Benchmark for delafossite EuCuO2

Lattice constant c. Calculations give 17.11 Å with DFT-PBE. Measurements give 17.074 Å (powder XRD) and 17.07 Å (diffraction).

Lattice constant a. Calculations give 3.695 Å with DFT-PBE. In the lab it is 3.632 Å (delafossite) and 3.63 Å (diffraction).

Volume. Calculations give 17.01 Å³/atom with SevenNet-l3i5 (machine-learned potential), 16.33 Å³/atom with r²SCAN+U, 16.86 Å³/atom with DFT-PBE, 16.37 Å³/atom with DFT-r2SCAN and 16.95 Å³/atom with PET-OMat-S (machine-learned potential). Measurements give 16.23 Å³/atom (diffraction).